DFT results

Ba2SrNb3O9 (P-3m1) by SevenNet-l3i5 (machine-learned potential) -> B<sub>0</sub> 168 GPa
MnFeNi (P3m1) by SevenNet-0 (machine-learned potential) -> B<sub>0</sub> 292 GPa
In<sub>2</sub>PSb (P-4m2) by PBE+D3 -> B<sub>0</sub> 50 GPa
In2GaAlSb4 (I-4) by PET-OMat-S (machine-learned potential) -> B<sub>0</sub> 41 GPa
Pt3Cd (Pm-3m) by r²SCAN -> B<sub>0</sub> 211 GPa
Cu3Au-type PdCu<sub>3</sub> by EAM (force field) -> B<sub>0</sub> 123 GPa
Ga<sub>6</sub>InN<sub>7</sub> (R-3m) by PET-OMat-S (machine-learned potential) -> B<sub>0</sub> 190 GPa
Nb<sub>3</sub>Mo<sub>3</sub>AgAl (Pmm2) by PET-OMat-S (machine-learned potential) -> B<sub>0</sub> 169 GPa
L12 YTl<sub>3</sub> by PBE -> B<sub>0</sub> 47 GPa
rock-salt TiC (Fm-3m) by PBE -> B<sub>0</sub> 254 GPa; vs expt.: bulk modulus = 241 GPa (single crystal, 298 K)
HfW<sub>3</sub>Se<sub>8</sub> (P1) by MACE-MPA-0 (machine-learned potential) -> B<sub>0</sub> 75 GPa
half-Heusler MgCuSn by PBEsol -> B<sub>0</sub> 73 GPa
GaAl2NAs2 (P3m1) by PET-MAD-S 1.6 (machine-learned potential) -> B<sub>0</sub> 90 GPa
PbSnS<sub>2</sub> (P4/mmm) by PET-OMat-S (machine-learned potential) -> B<sub>0</sub> 56 GPa
HfZrTiN<sub>3</sub> (P3m1) by PET-OMat-S (machine-learned potential) -> B<sub>0</sub> 243 GPa
platinum diarsenide (P-3m1), starting from the P31m structure by PBE+D3(BJ) -> B<sub>0</sub> 101 GPa; vs expt.: PtAs2 (cubic pyrite, Pa-3): bulk modulus = 224 GPa (powder, synchrotron X-ray diffraction in diamond anvil cell)
Zn<sub>5</sub>S<sub>3</sub>Se<sub>2</sub> (I-4m2) by Stillinger-Weber (force field) -> B<sub>0</sub> 79 GPa
TaNbC<sub>2</sub> (P4/mmm) by r²SCAN -> B<sub>0</sub> 326 GPa
TaNb<sub>2</sub>WO<sub>8</sub> (Cmm2) by PET-OMAD-S (machine-learned potential) -> B<sub>0</sub> 250 GPa
TaCo<sub>3</sub> (Pm-3m), constrained to the TaRu<sub>3</sub> lattice by PW91 -> B<sub>0</sub> 83 GPa
BaSeO (Cc) by MACE-MPA-0 (machine-learned potential) (remark: doubtful: it relaxed to a cell whose proportions differ from the given one's by over 8%) -> B<sub>0</sub> 36 GPa
Mg<sub>2</sub>SeTe (Pmn2<sub>1</sub>) by PBEsol -> B<sub>0</sub> 41 GPa
InGaAs2 (P3m1), on the lattice of InGaSb2 by PBE -> B<sub>0</sub> 14 GPa
InGaAlAs<sub>3</sub> (Cm) by GFN1-xTB (tight binding) -> B<sub>0</sub> 60 GPa
CuZnO<sub>2</sub> (P3m1) by PBEsol -> B<sub>0</sub> 149 GPa
Mo<sub>4</sub>S<sub>4</sub>SeTe<sub>3</sub> (Pm) by PET-OMat-S+D3(BJ) (machine-learned potential) -> B<sub>0</sub> 51 GPa
CsMnSb (P4/nmm) by PET-OMat-S (machine-learned potential) -> B<sub>0</sub> 17 GPa
Cd<sub>3</sub>SeTe<sub>2</sub> (P3m1), constrained to the Hg<sub>3</sub>SeTe<sub>2</sub> lattice by PET-OMat-S+D3(BJ) (machine-learned potential) -> B<sub>0</sub> 38 GPa
Mg<sub>3</sub>AlGaO<sub>6</sub> (R3m) by SevenNet-l3i5 (machine-learned potential) -> B<sub>0</sub> 150 GPa
Y<sub>3</sub>Sc<sub>2</sub>InN<sub>6</sub> (P3m1) by PET-OMat-S (machine-learned potential) -> B<sub>0</sub> 164 GPa
4H-silicon by LDA -> B<sub>0</sub> 97 GPa; vs expt.: Si (diamond, Fd-3m): bulk modulus = 98.8 GPa
FeCoCu (P3m1) by MACE-MPA-0 (machine-learned potential) -> B<sub>0</sub> 148 GPa